At the DFT-r2SCAN level, MgCO<sub>3</sub> (magnesium carbonate) (P2<sub>1</sub>3, #198) shows a density of 2.91 g/cm^3, a decomposition energy (negative if stable) of 106 meV/atom and an atomization energy per atom of 5.67 eV per atom. Experimentally, MgCO3 (R-3c) has a density of 2958 kg/m³ (293 K) and a cohesive energy of 2707.7 kJ/mol (enthalpy of atomisation at 298 K).
According to DFT-PBEsol, intermetallic W<sub>2</sub>Fe<sub>3</sub>Co (P6<sub>3</sub>/mmc, #194) has a largest local moment of 1.10 μB, a net magnetization of 0.51 T, an absolute DOS spin polarization at E<sub>F</sub> of 23 % and an energy of the lowest non-ferromagnetic order relative to the ferromagnetic state of 16 meV per magnetic atom.
According to r2SCAN0, LiBF<sub>4</sub> (lithium tetrafluoroborate) (I-4, #82) has a computed E<sub>g</sub> of 11.81 eV.
At the DFT-r2SCAN level, PaRuSb (F-43m) shows a volume of 23.4 Å^3/atom.
According to DFT-PBE, scandium titanium carbide (ScTi<sub>3</sub>C<sub>4</sub>) (Pm-3m, #221) has a volume of 10.7 Å^3/atom.
According to DFT-r2SCAN, PbSb2O6 (P-31m) has a computed E<sub>g</sub> of 2.61 eV. Measurements on PbSb2O6 (P-31m) find a band gap of 3.54 eV (powder, UV-vis diffuse reflectance).
According to DFT-PBE, intermetallic SrCa (Pm-3m, #221) has a volume of 47.8 Å^3/atom.
At the DFT-r2SCAN level, CoFeO2(OH)2 (P21/c) shows a computed min. direct gap of 0.95 eV.
According to DFT-r2SCAN, palladium beryllium silicide (Pd<sub>2</sub>BeSi) (P2<sub>1</sub>, #4) (ISPIN = 1) has a bulk elastic modulus of 179 GPa.
According to DFT-r2SCAN, Li<sub>6</sub>Sb<sub>4</sub>S<sub>9</sub> (C2/m, #12) has an E<sub>form</sub> of -0.85 eV per atom.
At the DFT-PBE level, γ''-iron mononitride shows a net magnetization of 0.00 μ_B/atom.
According to DFT-r2SCAN, intermetallic Lu<sub>3</sub>Co<sub>8</sub>Zn (R-3m, #166) (remark: the magnetic order is undecided) has a net magnetization of 0.00 μ_B/atom.
At the DFT-r2SCAN level, aluminum chromium vanadium oxide (Al<sub>2</sub>CrV<sub>2</sub>O<sub>11</sub>) (Cm, #8) shows an E<sub>form</sub> of -2.55 eV per atom.
According to DFT-r2SCAN, BeMoO<sub>4</sub> (beryllium molybdate) (C222<sub>1</sub>, #20) has a volume of 19.3 Å^3/atom.
According to DFT-r2SCAN, Mg(ClO<sub>4</sub>)<sub>2</sub> (magnesium perchlorate) (C2/m, #12) has a volume of 13.9 Å^3/atom. In experiments on Mg(ClO4)2 (P21/c), the volume is 12.82 Å³/atom (296 K, diffraction).
According to DFT-PBEsol, intermetallic HfVFe<sub>2</sub> (Fm-3m, #225) has an E<sub>form</sub> of -0.14 eV per atom.
At the PET-OMATPES, in a cluster expansion on structures that the potential relaxed and DFT didn't level, lithium manganese nickel silicide (LiMnNiSi) (F-43m, #216) (pair: Li Mn) shows a critical temperature for disordering predicted by a machine-learned interatomic potential's cluster expansion of 840 K, an antisite fraction at 1000 K from an MLIP-based cluster expansion of 23.8 % and an ordering energy ΔE<sub>ord</sub> (CE trained on ML potential energies) of 25 meV/atom.
At the DD-r2SCANH level, AlB<sub>3</sub>O<sub>6</sub> (aluminum metaborate) (C2, #5) shows a computed E<sub>g</sub> of 9.92 eV.
According to PBEsol+DMFT at 600 K, paramagnetic, potassium rhodium oxide (KRhO<sub>3</sub>) (Pm-3m, #221) (double counting: following, kelvin: 600) has a gap in the paramagnetic DMFT spectral function of 0.0 eV, an effective mass enhancement from dynamical mean-field theory of 1.4, a DMFT electronic specific heat coefficient per formula unit of 29.6 mJ/(mol K²), a DMFT long-time local moment along one axis in the paramagnetic state, maximum over sites of 0.6 μB and a largest equal-time local moment along one axis in DMFT of 1.57 μB.
At the DFT-PBE level, ZrTi<sub>2</sub>N<sub>3</sub>I<sub>3</sub> (Pmm2, #25) shows a density of 4.51 g/cm^3, a decomposition energy (negative if stable) of 42 meV/atom and an atomization energy per atom of 5.29 eV per atom.
According to HSEsol, Na<sub>2</sub>BaSbH (P4/mbm, #127) has a computed min. direct gap of 0.36 eV and a density of 3.82 g/cm^3.
At the DFT-r2SCAN level, intermetallic Ca<sub>2</sub>PtAu (Fm-3m, #225) shows a density of 8.86 g/cm^3, a decomposition energy (negative if stable) of 45 meV/atom, an atomization energy per atom of 4.21 eV per atom and a N(E<sub>F</sub>) of 0.51 per eV per atom.
At the DFT-PBE level, MgNiMn2O6 (R3) shows a density of 4.96 g/cm^3, a decomposition energy (negative if stable) of 4 meV/atom and an atomization energy per atom of 5.03 eV per atom.
According to DFT-PBE, hafnium ruthenium silicide (HfRuSi) (Ima2, #46) has a net magnetization of 0.00 μ_B/atom.
According to r2SCAN+U+rVV10, Ba2CrO2(CO3) (Pmc21) has a density of 5.38 g/cm^3 and a decomposition energy (negative if stable) of 68 meV/atom.
According to r2SCAN+rVV10, K2AuSb (Cmcm) has an exothermicity of the O<sub>2</sub> uptake reaction of 6.01 eV per molecule and a first-step O<sub>2</sub> uptake by mass of 4.0 %.
At the DFT-PBE level, intermetallic TaNi<sub>4</sub> (I4/m, #87) shows a computed E<sub>g</sub> of 0.00 eV.
According to DFT-PBE, V<sub>5</sub>C<sub>3</sub>As<sub>2</sub> (R-3m, #166) has a volume of 11.3 Å^3/atom.
At the DFT-r2SCAN level, KSnCl<sub>3</sub> (potassium trichlorostannate) (Pnma, #62) shows an E<sub>form</sub> of -1.60 eV per atom.
At the PBE+U linear response, Monte Carlo level, rubidium manganese fluoride (RbMnF<sub>4</sub>) (C2/c, #15) (transition: Curie) shows a linear-response Curie temperature T<sub>C</sub> of 40 K.
At the DFT-PBE level, ScInF₆ (P3̄1c, no. 163) shows a net magnetization of 0.00 μ_B/atom.
At the DFT-PBE level, sodium yttrium selenide (NaYSe<sub>2</sub>) (Fd-3m, #227) shows an E<sub>form</sub> of -1.72 eV per atom.